Simulation summary

Calculations on SnZrGe2Si2N8 (space group Pm) (under biaxial strain of +1.5% in the (010) plane) with PBE yield a ΔE vs. the undeformed cell of 6.236 meV/atom and an average in-plane stress (σxx + σyy)/2 (tensile > 0) of 4.909 GPa.

With HSE06, we obtain for Sb2Sr2CaZn2O8 (space group I4/mmm) a calculated band gap of 0.00 eV.

With LDA, we obtain for AlTaO4 (space group I-4m2) a formation energy of -3.27 eV atom⁻¹.

Calculations on BaMg2F6 (space group P-3m1) with PET-MAD-S 1.6+D3(BJ) (machine-learned potential) yield a wavenumber of the lowest-lying optical phonon at the Brillouin zone centre (negative if imaginary) of -143.1 cm-1.

Calculations on Ga (space group Cmce) with PW91 yield a N(E) within ~0.2 eV of EF of 0.217 states/eV per atom and a Fermi-surface average of vF of 7.858 10⁵ m/s.

With r²SCAN, we obtain for In5NAs4 (space group R3m) a mass density of 5.720 g/cm^3, a mean nearest-neighbour (NN) spacing of 2.498 angstrom, a lattice parameter a of 4.173 angstrom, a lattice constant c of 51.27 angstrom and an average N-site bond length (4 nearest neighbors) of 2.387 angstrom.

With PBEsol, we obtain for Pd5AuSn2 (space group Amm2) an average volume per atom of 16.1 Å³ per atom.

Experiment gives Si (Fd-3m) at ambient pressure an electron mass of 0.26 mₑ (a conductivity mass). Calculations on open-framework Si (Si24) (under an applied pressure of 4 GPa) with GLLB-SC yield an effective mass of electrons of 0.29 m_e.

Calculations on NaBaZrBiO6 (space group P4/nmm) (uniaxial [110] strain of -1.5%, laterally clamped) with r²SCAN yield a mean nearest-neighbour (NN) spacing of 2.228 angstrom, a shortest O–neighbor distance in the first coordination shell of 2.008 angstrom and a distance from oxygen to the furthest atom in its first coordination sphere of 2.175 angstrom.

In the lab, unstrained SrTiO3 (perovskite) shows a band gap of 3.2 eV (approximate value). Calculations on SrTiO3 (space group P4mm) (under biaxial strain of +1.6% in the (001) plane) with r²SCAN yield a calculated band gap of 2.17 eV.

Calculations on Fe4Pd (space group R-3m) with MACE-MPA-0 (machine-learned potential) (remark: without LO-TO splitting) yield a highest phonon wavenumber at q = 0 (without LO–TO splitting) of 210 cm-1.

With MACE-MPA-0 (machine-learned potential), we obtain for Fe3Co4Ni2Si3 (space group P-3m1) (-2% biaxial strain in the (0001) plane) an average volume per atom of 10.9 Å³ per atom.

Calculations on ordered Sn0.75Si0.25C (space group P-43m) with optB86b-vdW yield a harmonic average of the effective mass of holes over crystal directions of 0.513 m_e.

As measured, unstrained Li2SrNb2O7 (I4/mmm) has a volume of 11.76 Å³/atom (diffraction). With PET-OMat-S (machine-learned potential), we obtain for Ruddlesden–Popper Li2SrNb2O7 (space group I4/mmm) (under biaxial strain of +1% in the (001) plane) an average volume per atom of 12.4 Å³ per atom.

Calculations on ordered ZnTe0.25Se0.75 (space group P-43m) (under an applied pressure of 8 GPa) with LDA yield an optical anisotropy Δn (ne − no) of 0.000.

Calculations on Sr2CoMnO5 (space group P4/mmm) (uniaxial strain ε = +1.2% along [001]) with revPBE yield an average volume per atom of 13.1 Å³ per atom.

Calculations on W2MoReS8 (space group P3m1) with PBE yield a N(E) within ~0.4 eV of EF of 0.249 states/eV per atom.

In experiments on ZnTe (F-43m), the volume is 28.08 Å³/atom (diffraction). With LDA, we obtain for ZnTe (space group P6422) an average volume per atom of 24.7 Å³ per atom.

Calculations on SrC2N2Te2 (space group C2/c) with PET-OMAD-S (machine-learned potential) (remark: without LO-TO splitting) yield a highest phonon wavenumber at q = 0 (without LO–TO splitting) of 2056 cm-1.

Calculations on Ag2CuSn (space group P3m1) (under an applied pressure of 7.5 GPa) with PBEsol yield an average volume per atom of 16.4 Å³ per atom.

Calculations on SiGeO4 (space group P21/c) (+2.25% biaxial strain in the (001) plane, other dimensions held) with r²SCAN yield a harmonic average of the effective mass of holes over crystal directions of 1.350 m_e, a ΔE vs. the undeformed cell of 14.95 meV/atom and an average in-plane stress (σxx + σyy)/2 (tensile > 0) of 12.41 GPa.

With PET-OMAD-S+D3(BJ) (machine-learned potential), we obtain for In3PAs2 (space group C2) (C2 ordering, 56% unlike pairs) a formation energy of -0.13 eV atom⁻¹.

Calculations on Cs2BaSnBr5Cl (space group Amm2) with HSE06@PBE yield a calculated direct band gap of 2.556 eV.

Calculations on BeZn3S3Se (space group P3m1) with PBEsol yield a mass density of 4.210 g/cm^3, a mean nearest-neighbour (NN) spacing of 2.278 angstrom, a lattice parameter a of 3.741 angstrom, a lattice constant c of 12.37 angstrom and an average Be-site bond length (4 nearest neighbors) of 2.237 angstrom.

Calculations on Heusler MnNi2Ge (under an applied pressure of 2.5 GPa) with PBE yield a N(E) within ~0.2 eV of EF of 0.666 states/eV per atom, a Fermi-surface average of vF of 4.055 10⁵ m/s, an electron spin polarization in an energy window around EF of -24.26 % and a max. atomic spin moment ms of 3.408 μB.

With LDA, we obtain for CdGeSb2Te5 (space group P3m1) (ε_biax = +2% in the (0001) plane, all other strains zero) a calculated band gap of 0.34 eV.

With non-SCC DFTB (tight binding), we obtain for SiO2 (space group I41/amd) (uniaxial [100] strain of -2.4%, laterally clamped) a ΔE vs. the undeformed cell of 11.01 meV/atom and a uniaxial stress (tension positive) of -19.28 GPa.

With PBE, we obtain for BaCrSb2 (space group I4/mmm) (under an applied pressure of 6 GPa) an average volume per atom of 26.9 Å³ per atom.

When NbAs (I41md) is measured, the volume is 17.39 Å³/atom (diffraction). With PBE, we obtain for NbAs (space group Fm-3m) an average volume per atom of 18.5 Å³ per atom.

When MgS (rock salt, Fm-3m) at ambient pressure is measured, the static permittivity is 11. Calculations on rock-salt MgS (under an applied pressure of 5 GPa) with r²SCAN+D3(BJ)-ATM yield a total (electronic + ionic) dielectric constant of 11.7.

With PBEsol, we obtain for SnPbSi2Ge4 (space group Fmm2) (ε_biax = -4.5% in the (001) plane, all other strains zero) a N(E) within ~0.2 eV of EF of 0.056 states/eV per atom, a ΔE vs. the undeformed cell of 50.91 meV/atom and an average in-plane stress (σxx + σyy)/2 (tensile > 0) of -7.767 GPa.

Calculations on LaCo2Ge2 (space group I4/mmm) with LDA yield an average volume per atom of 16.2 Å³ per atom.